YP (space group Fm-3m) | GGA-PBE (remark: without LO-TO splitting) | highest-frequency Γ mode without LO–TO splitting 241 cm^-1
B1 MgTe | GGA-PBE (remark: without LO-TO splitting) | highest-frequency Γ mode without LO–TO splitting 139 cm^-1; vs expt.: MgTe (phase not stated): zone-centre TO phonon = 235 cm⁻¹ (300 K, Raman spectroscopy)
TiAgCuAl (space group P4mm) | EAM (force field) (remark: without LO-TO splitting) | highest-frequency Γ mode without LO–TO splitting 271 cm^-1
B2 AlCo (space group Pm-3m), uniaxial [110] strain of +2.25% | BLYP (remark: without LO-TO splitting) | highest-frequency Γ mode without LO–TO splitting 302 cm^-1
γ-Mg2SiO4 | GGA-PBEsol (remark: without LO-TO splitting) | highest-frequency Γ mode without LO–TO splitting 810 cm^-1; vs expt.: highest zone-centre phonon = 834 cm⁻¹ (Raman)
BAl2P2As (space group I-4m2) | PBE+D3 (remark: without LO-TO splitting) | highest-frequency Γ mode without LO–TO splitting 633 cm^-1
hcp Re (space group P63/mmc), (0001) plane strained biaxially by +2.4%, remaining dimensions unchanged | GGA-PBEsol (remark: without LO-TO splitting) | highest-frequency Γ mode without LO–TO splitting 104 cm^-1
Al2ScYN4 (space group R-3m) | PET-MAD-S 1.6 (machine-learned potential) (remark: without LO-TO splitting) | highest-frequency Γ mode without LO–TO splitting 747 cm^-1